Calculated properties

According to DFT-r2SCAN, InAl3P2SbAs in Amm2 (at 6 GPa) has a cell volume per atom of 22.7 Å3/atom.

At the DFT-r2SCAN level, tetragonal Hf3 O8 Pb1 in No. 121 shows a mean high-frequency relative permittivity of 5.231, a long-wavelength index of refraction (isotropic average) of 2.287 and a signed birefringence (n_ε − n_ω) of -0.138.

According to OFR2, orthorhombic Al1 Si2 Y2 in No. 71 has a N(E) within ~0.2 eV of E_F of 0.480 states/eV per atom.

At the DFT (LDA) level, tetragonal Ir1 Ta1 Zr2 in No. 131 shows a cell volume per atom of 17.9 Å3/atom.

At the r2SCAN+D3(BJ)-ATM level, Sr2RuH6 in Fm-3m (+1% biaxial strain in the (001) plane) shows a cell volume per atom of 12.2 Å3/atom. When unstrained Sr2RuH6 (Fm-3m) is measured, the volume is 12.19 Å³/atom (diffraction).

According to DFT-PBEsol, tetragonal F1 H3 K4 in No. 139 has a single-crystal elastic constant C13 of 7.71 GPa, a single-crystal elastic constant C33 of 37.85 GPa, a single-crystal elastic constant C44 of 11.09 GPa, a Hill-averaged Poisson ratio of 0.215, a longitudinal sound speed in the polycrystalline material of 4.427 km/s and a polycrystalline transverse sound velocity of 2.667 km/s.

At the BEEF-vdW level, RbNa2P in R-3m shows a bulk modulus of 14 GPa.

At the DFT-PBEsol level, cubic Rh3 Zr1 in No. 221 (constrained to the TiRh3 lattice) shows an electrical resistivity at 300 K of 7.9 μΩ-cm.

According to mBEEF, trigonal Ge2 In1 Te3 in No. 164 (constrained to the InSn2Te3 lattice) has a N(E) within ~0.2 eV of E_F of 0.441 states/eV per atom.

At the DFT-HSE06 level, HfFe2Pd9 in P-3m1 (remark: not the ground state) shows a computed band gap E_g of 0.00 eV.

At the DFT-HSE06 level, Ba4BiTe2Br in I4/mmm shows a computed band gap E_g of 1.10 eV.

According to HISS, tetragonal Ni1 Pd1 Si2 in No. 123 has a computed band gap E_g of 0.00 eV.

At the DFT-HSE06 level, chalcopyrite copper gallium telluride in No. 122 (under uniaxial strain of +3% in the [100] direction) shows a lowest q = 0 optical phonon frequency ν_opt (minus sign if imaginary) of 57.62 cm⁻¹.

At the EV93 level, Rb2PbSe2O8 in R-3m shows an effective mass of electrons of 0.66 m0.

According to PBE0, monoclinic Cu2 Ni1 O4 Si1 in No. 10 (under uniaxial strain of -0.8% in the [001] direction) (remark: without LO-TO splitting) has a top zone-centre optical mode of 814 cm⁻¹.

At the MN15 level, AgCNS in C2/c shows a computed smallest direct gap of 5.615 eV.

According to DFT (LDA), cubic Cu1 Pd1 Sc1 Sn1 in No. 216 has a N(E) within ~0.2 eV of E_F of 0.352 states/eV per atom, a mean carrier speed at the Fermi energy of 5.400 10⁵ m/s, an isotropic shear modulus μ (Hill approximation) of 36.83 GPa, an E_VRH of 101.7 GPa, a single-crystal elastic constant C11 of 157.1 GPa and a single-crystal elastic constant C12 of 134.2 GPa.

According to DFT-HSE06, rhombohedral AgAlS2 (silver aluminum sulfide) in No. 166 (remark: doubtful: it includes the strain energy of another functional's geometry) has an E_f of -0.83 eV per atom.

According to DFT-PBEsol, cubic F6 Hf1 Sr1 in No. 225 has an isotropic shear modulus μ (Hill approximation) of 19.25 GPa, an E_VRH of 51.35 GPa and a Hill-averaged Poisson ratio of 0.334.

At the DFT-r2SCAN level, orthorhombic Al1 B1 Ga2 P4 in No. 38 (remark: without LO-TO splitting) shows a top zone-centre optical mode of 611 cm⁻¹.

At the TPSS level, orthorhombic Al3 Rh1 in No. 63 shows a cell volume per atom of 14.9 Å3/atom.

At the optB88-vdW level, monoclinic P4 Re1 Ta1 W2 in No. 5 shows a N(E) within ~0.2 eV of E_F of 0.433 states/eV per atom.

At the DFT (LDA) level, trigonal Cs1 Cu3 S1 Se1 in No. 156 shows a cell volume per atom of 25.8 Å3/atom.

At the DFT-HSE06 level, hexagonal TiO (titanium monoxide) in No. 189 shows a cell volume per atom of 10.1 Å3/atom. In experiments on TiO (Fm-3m), the volume is 9.89 Å³/atom (diffraction).